PbS2Sn (Amm2), (001) in-plane biaxial strain of +1%; r²SCAN+rVV10; a 4.188 angstrom; lattice constant b 4.142 angstrom; length of lattice vector c 11.60 angstrom; crystallographic density Dx 6.438 g cm⁻³; mean nearest-neighbour distance 2.626 angstrom; shortest center-to-vertex distance in the S coordination polyhedron 2.521 angstrom; vs experiment: unstrained PbS2Sn (teallite, Pnma): density = 6.4 g/cm³
LaO6Pb2Ta (R-3); PBEsol; E_f -2.4 eV per atom
Pd3Pt2Si4 (P3m1), 5 GPa; HISS; volume 15 A^3/atom
BeHgN4Si2 (C222); PET-MAD-S 1.6 (machine-learned potential); lowest zone-center optical phonon frequency (negative if imaginary) 62.66 cm-1
AlCu2GaRh2Ru2 (P4mm); r2SCAN; volume 13 A^3/atom
Mo2Ta3W3 (Immm), +2.4% uniaxial deformation along [001]; WC; mean density of states in a window of roughly ±0.2 eV centred on EF 0.494 states/eV per atom
IrPt5TaW (Amm2); PBEsol; mean density of states in a window of roughly ±0.2 eV centred on EF 0.642 states/eV per atom; Voigt–Reuss–Hill shear modulus 114.7 GPa; isotropic Young's modulus in the Voigt–Reuss–Hill (VRH) scheme 306.6 GPa; Poisson's ratio (Hill) 0.336; polycrystalline longitudinal sound velocity 4.695 km/s; polycrystalline transverse sound velocity 2.334 km/s
CGe (P-6m2); GFN1-xTB (tight binding); volume 11 A^3/atom
In2RuZr6 (P-62m); PBEsol; elastic modulus C33 159.6 GPa; elastic modulus C44 47.65 GPa; Poisson's ratio (Hill) 0.325; polycrystalline longitudinal sound velocity 4.692 km/s; polycrystalline transverse sound velocity 2.387 km/s; Debye temperature (elastic) 287.8 K
spinel N4Zr3; PBEsol; E_f -1.7 eV per atom
CaCl6CsSb (P312), (0001) in-plane biaxial strain of +0.5%; DD-r²SCANH; theoretical E_gap 6.0 eV
La4O8Pt (Cmmm); r2SCAN (remark: doubtful); electron effective mass m* 1.60 m_0
HgSeSnTe (P63mc), 3 GPa; LDA (VWN); theoretical E_gap 0.0 eV
BeCaO2 (I-42d), (001) in-plane biaxial strain of +1%; revTPSS; volume 10 A^3/atom
CuS2Y (C2/m); PET-OMAD-S (machine-learned potential) (remark: without LO-TO splitting); highest phonon wavenumber at q = 0 (without LO–TO splitting) 339 cm-1
Sr2CoGe2O7 (P-421m); r2SCAN; largest atomic spin magnetic moment 2.650 Bohr magnetons; vs experiment: ordered moment = 2.81 μB (for Co, 2.5 K, neutron powder diffraction)
CGeSi (I-4m2); LDA; mean density of states in a window of roughly ±0.2 eV centred on EF 0.160 states/eV per atom
GdKTe2 (R-3m), +1% uniaxial deformation along [1-100]; r2SCAN; magnetic moment 1.8 μB per atom
CoCu2O3 (Pmmn); PBEsol (remark: doubtful: two programs disagree under PBEsol); E_f -0.6 eV per atom
Ta5Pd (C2/m); r2SCAN; mean density of states in a window of roughly ±0.2 eV centred on EF 0.699 states/eV per atom
Ni2Sc (Fd-3m), -1% uniaxial deformation along [001]; r2SCAN; mean density of states in a window of roughly ±0.2 eV centred on EF 0.681 states/eV per atom; elastic strain energy 0.552 meV/atom; σ_uniaxial (tensile > 0) -1.340 GPa
GeHfSiW (P21/m); r2SCAN; mean distance between the tungsten site and the 7 closest atoms 2.630 angstrom
CdMgSeTe (Pmn21), same cell size and shape as HgMgSeTe; PBEsol; polycrystalline transverse sound velocity 1.744 km/s; Debye temperature (elastic) 187.2 K
C2Fe2Sm (I4/mmm), (100) in-plane biaxial strain of +3%; v2-sregTM; mean density of states in a window of roughly ±0.2 eV centred on EF 1.153 states/eV per atom; spin polarisation of the electronic states near the Fermi level 57.65 %; largest atomic spin magnetic moment 5.361 Bohr magnetons